* tantalum monoxide (space group P4/nmm, tetragonal), +2.4% uniaxial deformation along [001]: HSE06 theoretical band gap 0.00 eV
* Ga₂S₂Te (space group I4₁md, tetragonal): HSE06 theoretical E_g (direct) 3.164 eV
* Au₅Cu (space group P-62m, hexagonal): r2SCAN ΔE_f 0.00 eV atom⁻¹
* Bi₂CaO₄ (space group C2/m, monoclinic): WC theoretical band gap 1.85 eV
* Ag₂AuSr (space group R3m, rhombohedral): r2SCAN theoretical band gap 0.00 eV
* hcp iridium (space group P6₃/mmc, hexagonal), +2.4% isotropic strain within the (11-20) plane: PBEsol mean atomic volume 14.6 Å³/atom; vs expt.: unstrained Ir (Fm-3m): volume = 14.15 Å³/atom (diffraction)
* Zn2NH (space group R-3m): LDA mean atomic volume 9.5 Å³/atom
* AgAuCuLa (space group R3m, rhombohedral): LDA theoretical band gap 0.00 eV